{"formula": "NaCl-type scandium monosulfide", "case": "at 5 GPa", "xc": "PBEsol", "elastic tensor component C44 [GPa]": 37.11, "polycrystalline Poisson's ratio ν (Hill average)": 0.283, "polycrystalline longitudinal sound velocity [km s⁻¹]": 7.514, "transverse wave speed cT in a polycrystalline solid [km s⁻¹]": 4.135, "Debye temperature from elastic wave velocities [K]": 540.8}
{"formula": "ordered Ta0.5Nb0.5N", "sg": "P-6m2", "case": "1 + 1 superlattice", "xc": "PET-OMat-S (machine-learned potential)", "elastic tensor component C44 [GPa]": 194.2, "polycrystalline Poisson's ratio ν (Hill average)": 0.231, "polycrystalline longitudinal sound velocity [km s⁻¹]": 7.399, "transverse wave speed cT in a polycrystalline solid [km s⁻¹]": 4.379, "Debye temperature from elastic wave velocities [K]": 648.9}
{"formula": "Al1 Cu1 Hf2", "sg": "P4/mmm", "xc": "PET-OMat-S (machine-learned potential)", "elastic tensor component C44 [GPa]": 69.35, "polycrystalline Poisson's ratio ν (Hill average)": 0.328, "polycrystalline longitudinal sound velocity [km s⁻¹]": 4.095, "transverse wave speed cT in a polycrystalline solid [km s⁻¹]": 2.074, "Debye temperature from elastic wave velocities [K]": 265.4}
{"formula": "C2 Hf1 V1 W1", "sg": "R3m", "xc": "SevenNet-0 (machine-learned potential)", "elastic tensor component C44 [GPa]": 82.01, "polycrystalline Poisson's ratio ν (Hill average)": 0.361, "polycrystalline longitudinal sound velocity [km s⁻¹]": 5.635, "transverse wave speed cT in a polycrystalline solid [km s⁻¹]": 2.628, "Debye temperature from elastic wave velocities [K]": 382.3}
{"formula": "LaAgSb2", "sg": "P4/nmm", "case": "at 8 GPa", "xc": "PET-OMAD-S (machine-learned potential)", "elastic tensor component C44 [GPa]": 44.47, "polycrystalline Poisson's ratio ν (Hill average)": 0.306, "polycrystalline longitudinal sound velocity [km s⁻¹]": 4.163, "transverse wave speed cT in a polycrystalline solid [km s⁻¹]": 2.202, "Debye temperature from elastic wave velocities [K]": 257.6, "expt.": "LaAgSb2 (layered tetragonal Sb-square-net structure, P4/nmm) at ambient pressure: Debye temperature 260 K (single crystal, calorimetric, relaxation calorimetry)"}
{"formula": "Al1 In1 P3 Ti1", "sg": "P3m1", "xc": "PET-OMat-S (machine-learned potential)", "elastic tensor component C44 [GPa]": 16.19, "polycrystalline Poisson's ratio ν (Hill average)": 0.353, "polycrystalline longitudinal sound velocity [km s⁻¹]": 5.424, "transverse wave speed cT in a polycrystalline solid [km s⁻¹]": 2.587, "Debye temperature from elastic wave velocities [K]": 304.8}
{"formula": "Ca1 Cu2 Si2", "sg": "I4/mmm", "xc": "PET-OMAD-S (machine-learned potential)", "elastic tensor component C44 [GPa]": 70.77, "polycrystalline Poisson's ratio ν (Hill average)": 0.240, "polycrystalline longitudinal sound velocity [km s⁻¹]": 6.114, "transverse wave speed cT in a polycrystalline solid [km s⁻¹]": 3.577, "Debye temperature from elastic wave velocities [K]": 471.5}
{"formula": "SnSi3", "sg": "R3m", "xc": "PBEsol", "elastic tensor component C44 [GPa]": 40.96, "polycrystalline Poisson's ratio ν (Hill average)": 0.249, "empirically estimated Vickers hardness [GPa]": 6.695, "polycrystalline longitudinal sound velocity [km s⁻¹]": 6.061, "transverse wave speed cT in a polycrystalline solid [km s⁻¹]": 3.502, "Debye temperature from elastic wave velocities [K]": 405.2}
{"formula": "Al3 Co1 Ir1 Pt1", "sg": "P4mm", "xc": "PET-OMat-S (machine-learned potential)", "elastic tensor component C44 [GPa]": 103.8, "polycrystalline Poisson's ratio ν (Hill average)": 0.362, "polycrystalline longitudinal sound velocity [km s⁻¹]": 4.952, "transverse wave speed cT in a polycrystalline solid [km s⁻¹]": 2.304, "Debye temperature from elastic wave velocities [K]": 325.3}
{"formula": "half-Heusler TiNiGe", "sg": "F-43m", "xc": "PBE", "elastic tensor component C44 [GPa]": 93.15, "polycrystalline Poisson's ratio ν (Hill average)": 0.261, "polycrystalline longitudinal sound velocity [km s⁻¹]": 6.256, "transverse wave speed cT in a polycrystalline solid [km s⁻¹]": 3.560, "Debye temperature from elastic wave velocities [K]": 476.2}
{"formula": "InBP2", "sg": "P-4m2", "xc": "PBEsol", "elastic tensor component C44 [GPa]": 69.95, "polycrystalline Poisson's ratio ν (Hill average)": 0.267, "empirically estimated Vickers hardness [GPa]": 8.411, "polycrystalline longitudinal sound velocity [km s⁻¹]": 6.276, "transverse wave speed cT in a polycrystalline solid [km s⁻¹]": 3.541, "Debye temperature from elastic wave velocities [K]": 451.4}
{"formula": "zincblende cadmium telluride", "sg": "F-43m", "xc": "PBEsol", "elastic tensor component C44 [GPa]": 19.70, "polycrystalline Poisson's ratio ν (Hill average)": 0.348, "polycrystalline longitudinal sound velocity [km s⁻¹]": 3.231, "transverse wave speed cT in a polycrystalline solid [km s⁻¹]": 1.558, "Debye temperature from elastic wave velocities [K]": 160.4, "expt.": "C44 20.44 GPa (single crystal, 293 K, ultrasonic), Poisson's ratio 0.4, longitudinal speed of sound 3.4 km/s (zincblende, 300 K), transverse speed of sound 1.7 km/s (zincblende, 300 K), Debye temperature 158 K (sphalerite, best fit to thermal property data)"}
{"formula": "D022 tantalum trialuminide", "xc": "PET-OMAD-S (machine-learned potential)", "elastic tensor component C44 [GPa]": 87.24, "polycrystalline Poisson's ratio ν (Hill average)": 0.224, "polycrystalline longitudinal sound velocity [km s⁻¹]": 5.777, "transverse wave speed cT in a polycrystalline solid [km s⁻¹]": 3.444, "Debye temperature from elastic wave velocities [K]": 454.4}
{"formula": "Co2 Hf1 Si2", "sg": "I4/mmm", "xc": "PET-OMAD-S (machine-learned potential)", "elastic tensor component C44 [GPa]": 111.3, "polycrystalline Poisson's ratio ν (Hill average)": 0.268, "polycrystalline longitudinal sound velocity [km s⁻¹]": 6.020, "transverse wave speed cT in a polycrystalline solid [km s⁻¹]": 3.388, "Debye temperature from elastic wave velocities [K]": 477.6}
{"formula": "Ag2 Si2 Sr1", "sg": "I4/mmm", "xc": "PET-OMAD-S (machine-learned potential)", "elastic tensor component C44 [GPa]": 55.32, "polycrystalline Poisson's ratio ν (Hill average)": 0.260, "polycrystalline longitudinal sound velocity [km s⁻¹]": 4.733, "transverse wave speed cT in a polycrystalline solid [km s⁻¹]": 2.696, "Debye temperature from elastic wave velocities [K]": 331.3}
{"formula": "Cl1 O3 Rb1", "sg": "R3m", "case": "on the lattice of RbO3Br", "xc": "MACE-MPA-0 (machine-learned potential)", "remark": "doubtful: it relaxed to a cell whose proportions differ from the given one's by over 8%", "elastic tensor component C44 [GPa]": 8.48, "polycrystalline Poisson's ratio ν (Hill average)": 0.310, "polycrystalline longitudinal sound velocity [km s⁻¹]": 2.984, "transverse wave speed cT in a polycrystalline solid [km s⁻¹]": 1.565, "Debye temperature from elastic wave velocities [K]": 190.5}
{"formula": "B2 TiRu", "sg": "Pm-3m", "xc": "AM05", "elastic tensor component C44 [GPa]": 95.81, "Drude plasma energy ħω_p averaged over directions [eV]": 5.005, "ρ × λ (directional average) [10⁻¹⁶ Ω m²]": 14.38, "polycrystalline Poisson's ratio ν (Hill average)": 0.282, "polycrystalline longitudinal sound velocity [km s⁻¹]": 6.682, "transverse wave speed cT in a polycrystalline solid [km s⁻¹]": 3.680}
{"formula": "Be1 S2 Zn1", "sg": "P3m1", "xc": "PET-OMAD-S (machine-learned potential)", "elastic tensor component C44 [GPa]": 39.85, "polycrystalline Poisson's ratio ν (Hill average)": 0.271, "polycrystalline longitudinal sound velocity [km s⁻¹]": 6.498, "transverse wave speed cT in a polycrystalline solid [km s⁻¹]": 3.643, "Debye temperature from elastic wave velocities [K]": 472.3}
{"formula": "rock-salt ZrC", "sg": "Fm-3m", "xc": "PBEsol", "elastic tensor component C44 [GPa]": 155.7, "polycrystalline Poisson's ratio ν (Hill average)": 0.209, "polycrystalline longitudinal sound velocity [km s⁻¹]": 8.312, "transverse wave speed cT in a polycrystalline solid [km s⁻¹]": 5.041, "Debye temperature from elastic wave velocities [K]": 710.0, "expt.": "C44 159.3 GPa (rock salt, single crystal), Poisson's ratio 0.2, longitudinal speed of sound 8.24 km/s (298 K), Debye temperature 587 K (diffraction)"}
{"formula": "ZrNbCN", "sg": "I41md", "xc": "PET-OMat-S (machine-learned potential)", "elastic tensor component C44 [GPa]": 128.5, "polycrystalline Poisson's ratio ν (Hill average)": 0.247, "polycrystalline longitudinal sound velocity [km s⁻¹]": 7.952, "transverse wave speed cT in a polycrystalline solid [km s⁻¹]": 4.610, "Debye temperature from elastic wave velocities [K]": 667.4}
{"formula": "HgZnSSe", "sg": "R3m", "xc": "PBE", "elastic tensor component C44 [GPa]": 17.99, "polycrystalline Poisson's ratio ν (Hill average)": 0.334, "polycrystalline longitudinal sound velocity [km s⁻¹]": 3.519, "transverse wave speed cT in a polycrystalline solid [km s⁻¹]": 1.756, "Debye temperature from elastic wave velocities [K]": 200.2}
{"formula": "anatase titanium dioxide", "case": "at 5 GPa", "xc": "PET-OMAD-S (machine-learned potential)", "elastic tensor component C44 [GPa]": 39.37, "polycrystalline Poisson's ratio ν (Hill average)": 0.369, "polycrystalline longitudinal sound velocity [km s⁻¹]": 8.236, "transverse wave speed cT in a polycrystalline solid [km s⁻¹]": 3.755, "Debye temperature from elastic wave velocities [K]": 566.7, "expt.": "TiO2 (phase not stated) at ambient pressure: transverse speed of sound 5.15 km/s (isotropic average), Debye temperature 760 K (calorimetric, low-temperature limit); TiO2 (rutile, P42/mnm) at ambient pressure: Poisson's ratio 0.28, longitudinal speed of sound 9.21 km/s (isotropic polycrystalline average)"}
{"formula": "Al1 B1 P2", "sg": "P-4m2", "xc": "PET-OMAD-S (machine-learned potential)", "elastic tensor component C44 [GPa]": 76.14, "polycrystalline Poisson's ratio ν (Hill average)": 0.269, "empirically estimated Vickers hardness [GPa]": 9.161, "polycrystalline longitudinal sound velocity [km s⁻¹]": 8.525, "transverse wave speed cT in a polycrystalline solid [km s⁻¹]": 4.792, "Debye temperature from elastic wave velocities [K]": 634.4}
{"formula": "Cd2 Se1 Te2 Zn1", "sg": "I-4m2", "xc": "Stillinger-Weber (force field)", "elastic tensor component C44 [GPa]": 25.21, "polycrystalline Poisson's ratio ν (Hill average)": 0.299, "polycrystalline longitudinal sound velocity [km s⁻¹]": 3.695, "transverse wave speed cT in a polycrystalline solid [km s⁻¹]": 1.977, "Debye temperature from elastic wave velocities [K]": 211.8}